DFT results

When C11H20N2S3 (P1) is calculated with SevenNet-0+D3(BJ) (machine-learned potential), the volume is 9 Å³/atom.
We ran GGA-PBEsol on MnFe3Ge4 (R3) and found that its volume is 12 Å³/atom.
We ran SevenNet-l3i5 (machine-learned potential) on Rh5Co (P-3m1) and found that its volume is 14 Å³/atom.
When C4N5Se3 (P-1) is calculated with optPBE-vdW, the volume is 15 Å³/atom.
When ordered Sn0.25Ge0.75 (R3m) is calculated with PET-OMat-S (machine-learned potential), the volume is 27 Å³/atom.
When Ba3Au2Zn2P4 (P-3m1) (pressurized to 2 GPa) is calculated with r²SCAN, the volume is 24 Å³/atom.
We ran rMS-RPBEl on titanium monosilicide (TiSi) (Pm-3m) and found that its volume is 15 Å³/atom.
We ran GGA-PBEsol on Nb2Mo5 (I4/mmm) (+0.8% uniaxial strain along [110]) and found that its volume is 16 Å³/atom.
When La3In3Si (Imm2) is calculated with GGA-PBEsol, the volume is 29 Å³/atom.
We ran CHGNet 0.3.0 (machine-learned potential) on orthorhombic KCNS and found that its volume is 22 Å³/atom. When KCNS (Pbcm) is measured, the volume is 20.93 Å³/atom (diffraction).
When bcc niobium is calculated with LAK, the volume is 19 Å³/atom. In the lab, it shows a volume of 18.56 Å³/atom (diffraction).
When PtNi5Al6 (Cmmm) is calculated with r²SCAN, the volume is 12 Å³/atom.
We ran r²SCAN on InAlPBi (P3m1) and found that its volume is 28 Å³/atom.
We ran MACE-MPA-0 (machine-learned potential) on ScBi3V2O9 (C2/m) and found that its volume is 13 Å³/atom.
When lithium oxide (Li2O) (P42/mnm) is calculated with SevenNet-l3i5 (machine-learned potential), the volume is 10 Å³/atom. Measurements on Li2O (Fm-3m) find a volume of 8.23 Å³/atom (diffraction).
When ZnB2SiO6 (R-3) is calculated with r²SCAN, the volume is 8 Å³/atom.
When MgSrCaFeO6 (F-43m) is calculated with GGA-PBEsol, the volume is 12 Å³/atom.
When CaCu4SbAs (Cmmm) (pressurized to 12 GPa) is calculated with WC, the volume is 15 Å³/atom.
When MgCu2SnS4 (P-42m) is calculated with r²SCAN, the volume is 21 Å³/atom.
When TiAg (Pm-3m) is calculated with PET-OMat-S (machine-learned potential), the volume is 18 Å³/atom. In the lab, TiAg (P4/mmm) shows a volume of 17.17 Å³/atom (diffraction).
We ran r²SCAN on Ru3GaGe2 (P63/mmc) and found that its volume is 17 Å³/atom.
We ran GGA-PBEsol on barium monogermanide (BaGe) (P-1) and found that its volume is 30 Å³/atom. Experiment gives BaGe (Cmcm) a volume of 32.45 Å³/atom (diffraction).
We ran r²SCAN on potassium hexaboride (KB6) (Pm-3m) and found that its volume is 11 Å³/atom.
When stannite-type CuMn2InSe4 (I-42m) is calculated with r2SCAN+rVV10, the volume is 24 Å³/atom.
We ran HSE on La2Co2Si (R-3m) and found that its volume is 24 Å³/atom.
When In3Al2As2Sb3 (R3m) (under biaxial strain of -1% in the (0001) plane) is calculated with r²SCAN, the volume is 30 Å³/atom.
We ran GGA-PBEsol on Ga5AlN6 (Pmm2) and found that its volume is 11 Å³/atom.
When Y4GaAlN6 (C2/m) is calculated with GGA-PBEsol, the volume is 13 Å³/atom.
When Ni7AgIn4 (Imm2) (pressurized to 7.5 GPa) is calculated with MACE-MPA-0 (machine-learned potential), the volume is 14 Å³/atom.
We ran GGA-PBEsol on Ni4Au3In3 (P2/m) and found that its volume is 16 Å³/atom.
We ran rev-vdW-DF2 on Hf4SnS3Se7 (P3m1) (+1.6% uniaxial strain along [1-100]) and found that its volume is 24 Å³/atom.
We ran PET-OMat-S (machine-learned potential) on MoWSb3 (Cm) and found that its volume is 22 Å³/atom.